Calculations on BeCaO2 in I-42d with HSE06 yield a computed bandgap of 6.70 eV.

Calculations on Mn4NiTa5 in P4/mmm with r2SCAN yield a computed bandgap of 0.00 eV.

Calculations on C4H6N4O3Se2 in P-1 (on the lattice of C4H6N4O3S2) with HSEsol yield a computed bandgap of 4.04 eV.

With HSE06, we obtain for Zn3HgSe4 in Pmm2 (Pm order) a computed bandgap of 1.49 eV.

Calculations on C3Ti2V2 in R3m (ε_biax = +2% in the (0001) plane) with rev-vdW-DF2 yield a computed bandgap of 0.00 eV.

With PBEsol, we obtain for Al3MnNi2 in P4/mmm a computed bandgap of 0.00 eV.

With N12, we obtain for Y2Ir2Co in Immm (at 10 GPa) a computed bandgap of 0.00 eV.

With PBEsol+DMFT, we obtain for MoS8Se2Sn4 in P3m1 a computed bandgap of 0.00 eV.

When FNdS (P4/nmm) is measured, the optical gap is 2.6 eV (tetragonal, PbFCl type, diffuse reflectance). Calculations on PbFCl-type FNdS with HSE06 yield a computed bandgap of 2.08 eV.

With PBEsol, we obtain for CdMg3O4 in R-3m a computed bandgap of 2.31 eV.

With r2SCAN, we obtain for AuGeRhS4 in Imma (ε_biax = -0.75% in the (100) plane) a computed bandgap of 0.69 eV.

Calculations on TiRhCu2 in I4/mmm (-1.5% uniaxial strain along [100]) with r2SCAN-L yield a computed bandgap of 0.00 eV.

Calculations on Ca2IrRhZn4 in Amm2 with PBEsol yield a computed bandgap of 0.00 eV.

Experiment gives unstrained NbAs2 (C2/m) a band gap of 0 eV (a metal, no gap). Calculations on NbAs2 (niobium diarsenide) in C2/m (ε_biax = -1% in the (100) plane) with LC-ωPBE (remark: doubtful) yield a computed bandgap of 2.66 eV.

With r2SCAN, we obtain for tetragonal zircon BiVO4 in I41/amd (+2.25% uniaxial strain along [001]) a computed bandgap of 2.82 eV.

With HSE06, we obtain for Mo3Ru2V4 in P-3m1 (under 2 GPa pressure) a computed bandgap of 0.00 eV.

Experimentally, Ti3N4 (phase not stated) has an optical gap of 0.93 eV. With HSEsol+SOC, we obtain for Ti3N4 (trititanium tetranitride) in Pnma a computed bandgap of 0.89 eV.

Calculations on AsCdGaSe in R3m (lattice parameters set to CdGaSbSe values) with HSE06 yield a computed bandgap of 0.29 eV.

With r2SCAN-L, we obtain for Mn5Ta4Ti in P4/mmm a computed bandgap of 0.00 eV.

Experiment gives unstrained FeSi2 (β, orthorhombic, Cmce) a band gap of 0.87 eV (298 K, direct). Calculations on FeSi2 in Fm-3m (+0.5% biaxial strain in the (111) plane) with HSE06 yield a computed bandgap of 0.00 eV.

Calculations on Sc4SeTe3 in Cmmm (-2.4% strain applied along the [100] axis) with SCAN yield a computed bandgap of 0.00 eV.

When ZrTiO4 (alloy, Pbcn) at ambient pressure is measured, the band gap is 3.65 eV (diffuse reflectance at room temperature). With PBEsol+U, we obtain for ZrTiO4 (zirconium titanate) in I4_1md (under 12 GPa pressure) a computed bandgap of 2.71 eV.

With SG4, we obtain for AgAl2CuTe4 in I-4 a computed bandgap of 1.10 eV.

With TM, we obtain for CoRhSi2Sr2 in P-4m2 a computed bandgap of 0.00 eV.